Simulation summary

Formula, Space group, Case, measured, Method, Remark, Result
MgCoGa2, -, "(010)-oriented slab, about 7 Å thick, orientation given in the ordered crystal's axes, with tin in place of the outermost gallium", -, HSE, doubtful: this k-mesh is coarse for a metal, workfunction 4.58 eV
Cr2AlB2 MAB phase, -, -, "a = 2.939, b = 11.06, c = 2.971 Å (powder X-ray diffraction, on the paper's own axes)", r²SCAN, -, lattice constant a 2.909 Å; cell parameter along the b axis 10.99 Å; c lattice constant 2.914 Å
CsCuBr3 (cesium copper tribromide), I4/mmm, "neutral bromine monovacancy (site 1 of 2), 30 atoms per supercell, pure elements as reference", -, MACE-MPA-0+D3(BJ) (machine-learned potential), -, formation energy E_f 1.44 eV
Mg2BeCd3Te6, P3m1, "Sb substituting for Te (site 3 of 6), 16.7% Sb", -, WC, doubtful, total spin magnetic moment of the cell 0.042 Bohr magnetons; maximum site-projected spin moment 0.014 Bohr magnetons
Na2Li2RuO4, C2/m, -, -, TASK, not the ground state, maximum site-projected spin moment 1.540 Bohr magnetons
Hf2Ta2CN3(11-20) surface, P-3m1, 7.7 Å thick, -, r²SCAN, -, DOS within ~0.2 eV of E_F 0.443 states/eV per atom
MnBi2Te4, P-1, "tin atom occupying a bismuth lattice site (6-fold site), on 1 of 8 sublattice sites", "undoped MnBi2Te4 (R-3m): band gap 0.17 eV (single crystal, 30 K, infrared interband onset)", r²SCAN, not the ground state, calculated largest eigenvalue gap in the neighborhood of the Fermi level 0.377 eV; calculated energy separation between the highest filled and lowest empty states 0.000 eV
Zn3Al2Zr3N8, Cm, "P substituting for N (site 5 of 6), 1 in 16", -, r²SCAN, -, substitution energy E_sub 0.75 eV
beta-molybdenum diboride, -, "hafnium atom occupying a molybdenum lattice site, on 1 of 8 sublattice sites", -, HISS, -, DOS within ~0.4 eV of E_F 0.198 states/eV per atom
KBa2TlI6, R3, -, -, CAM-B3LYP, -, calculated largest eigenvalue gap in the neighborhood of the Fermi level 7.573 eV; calculated energy separation between the highest filled and lowest empty states 7.573 eV
La4Sn2O(100) surface, I4/mmm, 4.8 Å thick, -, r²SCAN, -, workfunction 2.83 eV
Ca3Pt4Ga4, I-42m, "neutral calcium monovacancy (site 1 of 2), periodic cell with 33 atoms", -, GGA-PBEsol, -, DOS within ~0.4 eV of E_F 0.396 states/eV per atom
AuAl, P63/mcm, "(0001) surface, 9.5 Å film", -, LDA, doubtful: it includes the strain energy of another functional's geometry, specific surface energy 1.16 J/m²
ZrTi2Mn(110) surface, P4/mmm, 6.4 Å thick, -, HSE, -, workfunction 4.12 eV
Ba2MgB2S6, C2/m, "neutral boron monovacancy, 33 atoms per supercell, pure elements as reference", -, HSE, -, formation energy E_f 3.40 eV
HfZn3Al3, R-3m, -, -, GGA-PBEsol, -, bulk modulus 89 GPa
LiScSi2O6, C2/c, "nitrogen atom occupying an oxygen lattice site (4-fold site), on 1 of 24 sublattice sites", -, LMBJ, -, total spin magnetic moment of the cell 1 Bohr magnetons; maximum site-projected spin moment 0.597 Bohr magnetons
Pb4Cd3S5Te2, P1, "neutral lead monovacancy (site 1 of 4), 28 atoms per supercell, pure elements as reference", -, MS-B86bl, doubtful: it includes the strain energy of another functional's geometry, formation energy E_f 1.46 eV
MgSc3Au2, P4/mmm, "neutral Sc vacancy (13-fold site), 54-atom cell, from the pure elements", -, LDA, doubtful: it includes the strain energy of another functional's geometry, formation energy E_f 1.45 eV
CaTi2O4-type iron(II) chromite, -, "neutral iron monovacancy, periodic cell with 42 atoms", "undoped FeCr2O4 (Fddd): band gap 2.5 eV (single crystal, 10 K, optical conductivity onset from reflectivity)", HSE, -, calculated largest eigenvalue gap in the neighborhood of the Fermi level 1.134 eV; calculated energy separation between the highest filled and lowest empty states 0.973 eV; total spin magnetic moment of the cell 2 Bohr magnetons; maximum site-projected spin moment 4.016 Bohr magnetons
MnFe2PtNi2, Pmmm, "neutral nickel on the manganese site, 36 atoms per supercell, pure elements as reference", -, r²SCAN, doubtful, formation energy E_f 0.51 eV
Ta3Sn, Pm-3n, "sodium atom occupying a tantalum lattice site, on 1 of 24 sublattice sites", -, r²SCAN+SOC, -, DOS within ~0.4 eV of E_F 0.830 states/eV per atom
BaTiS4, C2/c, "Nb substituting for Ti, 1 in 8", -, HSE, -, lattice constant a 7.024 Å; cell parameter along the b axis 16.91 Å; c lattice constant 5.682 Å; average of the 6 shortest interatomic distances from the doping site 2.487 Å; relative variation of the volume per atom 0.434 %
Pt5Au(110) surface, P4/mmm, 3.9 Å thick, -, r²SCAN, doubtful, DOS within ~0.2 eV of E_F 1.438 states/eV per atom
CoAl5(10-10) surface, P-3m1, 12.1 Å thick, -, optB88-vdW, -, magnetic moment per atom 0.06 μ_B/atom
Y5ScRh3Pd3, Imm2, -, -, PET-MAD-S 1.6 (machine-learned potential), -, G_VRH 33.96 GPa; polycrystalline Young's modulus (Hill) 90.91 GPa; maximum zone-centre vibrational frequency of the computational cell 206.7 cm^-1; alloy formation enthalpy from the Fm-3m parent compounds Sc2RhPd and Y2RhPd 14.51 meV atom⁻¹; Hill-averaged Poisson ratio 0.339; polycrystalline P-wave velocity 4.253 km s⁻¹
ordered Mg0.5Zn0.5S(11-20) surface, P3m1, 7.8 Å thick, -, r²SCAN, -, specific surface energy 0.54 J/m²
HgI2, I41/amd, -, volume 39.68 Å³/atom (diffraction), HSE06+D3, -, V/N 42.1 Å^3/atom
CaMg2Cu4, I4/mmm, "neutral copper monovacancy, periodic cell with 28 atoms", -, AM05, -, DOS within ~0.4 eV of E_F 0.391 states/eV per atom
InAl2BP4, R3m, "neutral O interstitial, 32-atom cell", -, HSE, -, calculated largest eigenvalue gap in the neighborhood of the Fermi level 0.699 eV; calculated energy separation between the highest filled and lowest empty states 0.699 eV
SrZnBiH, P3m1, "neutral strontium monovacancy, 36 atoms per supercell, pure elements as reference", -, PET-OMat-S (machine-learned potential), -, formation energy E_f 3.37 eV
Mg2Cd3ZnS6, P3m1, -, -, HSE12s, -, calculated largest eigenvalue gap in the neighborhood of the Fermi level 2.811 eV; calculated energy separation between the highest filled and lowest empty states 2.811 eV